Simulation summary

formula & space group & system & expt. & functional & volume [Å³ per atom] \\
\hline
Hf$_{2}$MoSiC$_{4}$ & P3m1 & under uniaxial strain of +2.25% in the [1$\bar{1}$00] direction & - & r²SCAN & 13.8 \\
Ca$_{2}$SiO$_{4}$ & Fddd & - & Ca2SiO4 (P21/c): volume 12.37 Å³/atom (diffraction) & r2SCAN+D4 & 13.0 \\